First-principles data

## cubic perovskite SrHfO$_{3}$, under 9 GPa pressure
PBE0@PBE results
theoretical smallest direct gap: 6.578 eV
measured: SrHfO3 (Pnma): band gap 6.1 eV (film, spectroscopic ellipsometry)

## B$_{2}$NAs (space group P-4m2), +1% isotropic strain within the (110) plane
LDA results
remark: doubtful: differences from other cells or methods may come from unequal k-meshes, smearings or other settings; without LO-TO splitting
highest Γ-point phonon frequency: 843 cm⁻¹

## ordered In$_{0.5}$Ga$_{0.5}$Se$_{0.25}$Te$_{0.75}$ (space group Fmm2), +3% isotropic strain within the (100) plane
PBE results
theoretical smallest direct gap: 0.557 eV

## NbMo3 (space group Cmmm), +2% uniaxial strain along [010]
SCAN results
DOS near E$_{F}$ (about ±0.2 eV): 0.477 states/eV per atom
⟨v$_{F}$⟩: 7.438 10⁵ m/s

## TaMoN (space group P4/nmm), +1.6% uniaxial deformation along [100]
SCAN results
DOS near E$_{F}$ (about ±0.2 eV): 0.264 states/eV per atom

## ordered In$_{0.25}$Ga$_{0.75}$As (space group P-43m), -2.4% isotropic strain within the (001) plane
HSE06+D3(BJ)-ATM results
theoretical band gap: 1.05 eV
measured: In0.25Ga0.75As (alloy, F-43m): band gap 1.18 eV (film, strained on GaAs, optical measurement)

## TiTaRu2 (space group Fm-3m)
r2SCAN results
remark: doubtful
DOS near E$_{F}$ (about ±0.2 eV): 0.765 states/eV per atom

## SnReS3Te (space group P3m1)
r2SCAN+rVV10 results
DOS near E$_{F}$ (about ±0.2 eV): 0.472 states/eV per atom

## MgZnCl4 (space group Cmmm)
PBE results
mean high-frequency relative permittivity: 3.389

## rutile SnO$_{2}$ (space group P4$_{2}$/mnm), +1.6% isotropic strain within the (001) plane
PBE results
m$_{h}$* (harmonic average over directions): 1.431 m₀
total energy per atom referenced to zero strain: 5.053 meV/atom
mean in-plane stress (negative in compression): 3.920 GPa

## In$_{4}$NAs$_{3}$ (space group Pmm2), -1% isotropic strain within the (010) plane
PBE results
DOS near E$_{F}$ (about ±0.2 eV): 0.045 states/eV per atom

## SrAl$_{2}$ZrO$_{6}$ (space group P4/mmm)
PBE results
volume per atom: 10.3 Å^3/atom